{"compound": "RhSc₃Y₃Si₂", "space_group": "P6̄2m", "method": "r2SCAN+rVV10", "DOS near EF (about ±0.4 eV) [states/eV per atom]": 1.025}
{"compound": "ordered Cs₀.₅Rb₀.₅KPtTe₂", "space_group": "C2", "method": "DFT-PBEsol", "remark": "doubtful", "me* [mₑ]": 0.44}
{"compound": "SnCd₂Se₄", "space_group": "I4̄", "method": "DFT-PBEsol", "ΔHf [eV atom⁻¹]": -0.45}
{"compound": "SnPbSSe", "space_group": "P2/m", "system": "neutral tin-on-sulfur antisite defect (SnS), 32-atom simulation cell, with respect to the elemental phases", "method": "LDA+SOC", "remark": "doubtful: it includes the strain energy of another functional's geometry", "defect formation energy [eV]": 1.90}
{"compound": "PtMn₃", "space_group": "Pm3̄m", "system": "(311) face, d_slab = 6.5 Å", "method": "DFT-r2SCAN", "net spin moment [μB/atom]": 3.26}
{"compound": "Mo₃W₆Nb₂", "space_group": "C2/m", "system": "(110) face, d_slab = 4.4 Å", "method": "DFT-r2SCAN", "mean nearest-neighbor separation [Å]": 2.542, "extent of the slab's atomic coordinates along the surface normal [Å]": 3.627, "shortest interatomic distance [Å]": 2.505}
{"compound": "Hf3RhCu2Al3", "space_group": "P31m", "system": "Ru substituting for Rh, 1 in 6", "method": "DFT-HSE06", "DOS near EF (about ±0.4 eV) [states/eV per atom]": 0.478}
{"compound": "Mo₃TiS₇Se", "space_group": "Pm", "system": "arsenic on the sulfur site (AsS) (site 6 of 7), substituted fraction x = 1/28", "method": "DFT (LDA)", "DOS near EF (about ±0.4 eV) [states/eV per atom]": 0.332}
{"compound": "Cu2In2SeS3", "space_group": "C2", "method": "DFT-PBEsol", "Hill shear modulus [GPa]": 25.67, "Young's modulus E in the Hill approximation [GPa]": 68.88, "maximum zone-centre vibrational frequency of the computational cell [cm⁻¹]": 311.0, "mixing energy relative to CuInSe₂ and CuInS₂ in the I4̄2d structure [meV atom⁻¹]": 2.080, "Poisson's ratio (Voigt–Reuss–Hill average)": 0.342, "polycrystalline longitudinal elastic wave velocity vl [km/s]": 4.564}
{"compound": "Tl₂MgCl₄", "space_group": "C2/m", "method": "PET-MAD-S 1.6 (machine-learned potential)", "lowest zone-center optical phonon frequency (negative if imaginary) [cm⁻¹]": 29.72}
{"compound": "SrS6", "space_group": "C2/c", "method": "DFT-r2SCAN", "hole conductivity effective mass (directional harmonic mean) [mₑ]": 1.091}
{"compound": "Heusler InNi₂Mg", "system": "(110) face, d_slab = 6.5 Å", "method": "DFT (LDA)", "work function φ [eV]": 4.30}
{"compound": "GaAuZr₄N₂", "space_group": "P6̄m2", "system": "(112̄0) face, d_slab = 8.1 Å", "method": "BEEF-vdW", "remark": "doubtful: it includes the strain energy of another functional's geometry", "surface energy σ [J m-2]": 1.72}
{"compound": "ordered WS₀.₅Se₁.₅", "space_group": "P3m1", "method": "r2SCAN+rVV10", "lattice parameter a [Å]": 3.266, "lattice parameter c [Å]": 25.97}
{"compound": "Sr2PdGa10", "space_group": "I4/mmm", "system": "(101) surface, 12.9 Å film", "method": "DFT-HSE06", "remark": "doubtful: it includes the strain energy of another functional's geometry", "surface energy σ [J m-2]": 0.85}
{"compound": "SrCaGe", "space_group": "P4/nmm", "system": "Y substituting for Ca, 1 in 8", "method": "mTASK", "remark": "doubtful", "net μ_spin per cell [μ_B]": 1}
{"compound": "Zn₈MoTa₃", "space_group": "P3m1", "method": "DFT-PBEsol", "DOS near EF (about ±0.4 eV) [states/eV per atom]": 0.385}
{"compound": "PtHf₁₀Sb₅", "space_group": "C2", "system": "neutral antimony-on-hafnium antisite defect (SbHf) (15-fold site), 32-atom simulation cell, with respect to the elemental phases", "method": "DFT-PBEsol", "defect formation energy [eV]": 1.55}
{"compound": "tetragonal lead titanate", "space_group": "P4mm", "method": "DFT-r2SCAN", "lattice parameter a [Å]": 3.842, "measured": "a = 3.904, c = 4.157 Å (295 K, experimental ambient value quoted from Joseph et al.)"}
{"compound": "ordered Mg₀.₂₅Cd₀.₇₅S", "space_group": "P4̄3m", "method": "DFT-PBEsol", "Debye temperature (elastic) [K]": 237.0}
{"compound": "SnSi2Ge3", "space_group": "P-4m2", "system": "neutral Si vacancy (site 1 of 2), 24-atom cell", "method": "DFT (LDA)", "calculated HOMO-LUMO energy gap ΔEHL [eV]": 0.000}
{"compound": "Li₃Co₂Ti₂Hf", "space_group": "Ama2", "method": "MACE-MPA-0 (machine-learned potential)", "average volume per atom [Å³/atom]": 15.7}
{"compound": "CdAt₂", "space_group": "R3̄m", "system": "two-dimensional structure, 3-layer slab", "method": "LAK", "ionization energy [eV]": 5.89}
{"compound": "Bi₄Sc₂Ba₃", "space_group": "C2/m", "system": "(010) face, d_slab = 9.9 Å", "method": "HSEsol", "remark": "doubtful: the k-mesh, or the interpolation on it, may be too coarse", "conduction band minimum below the vacuum level [eV]": 2.95}
{"compound": "IrTa₃Zr₂", "space_group": "P6₃/mmc", "method": "MACE-MPA-0 (machine-learned potential)", "bulk elastic modulus [GPa]": 161}
{"compound": "NiNbHfGe₂", "space_group": "C2/m", "method": "PET-OMat-S (machine-learned potential)", "Hill shear modulus [GPa]": 77.82, "Young's modulus E in the Hill approximation [GPa]": 201.5, "Poisson's ratio (Voigt–Reuss–Hill average)": 0.294, "polycrystalline longitudinal elastic wave velocity vl [km/s]": 5.197, "shear sound speed (polycrystalline) [km/s]": 2.805, "Debye temperature (elastic) [K]": 370.2}
{"compound": "Ga₃In₄Te₆Se", "space_group": "P1̄", "system": "neutral selenium-on-indium antisite defect (SeIn) (next to 1 Se and 5 Te), 28 atoms/cell", "method": "DFT-PBEsol", "DOS near EF (about ±0.4 eV) [states/eV per atom]": 0.420}
{"compound": "GaIn₆NAs₆", "space_group": "Cm", "system": "neutral indium vacancy (VIn) (site 5 of 6), 42 atoms/cell", "method": "DFT (LDA)", "remark": "doubtful", "net μ_spin per cell [μ_B]": 0.492, "maximum spin magnetic moment on a single atom [μ_B]": 0.053}
{"compound": "AgZn4", "space_group": "Immm", "system": "(001) surface, 20.4 Å film", "method": "DFT-r2SCAN", "surface energy σ [J m-2]": 1.26}
{"compound": "Zn₄YCa", "space_group": "Immm", "method": "r2SCAN+SOC", "ΔHf [eV atom⁻¹]": -0.37}
{"compound": "PbAu₂Y₂", "space_group": "P4₂/mnm", "system": "antimony on the lead site (SbPb), substituted fraction x = 1/8", "method": "HISS", "DOS near EF (about ±0.4 eV) [states/eV per atom]": 0.330}
{"compound": "Ni₇Pt₄Fe", "space_group": "P1̄", "method": "DFT-r2SCAN", "average volume per atom [Å³/atom]": 12.4}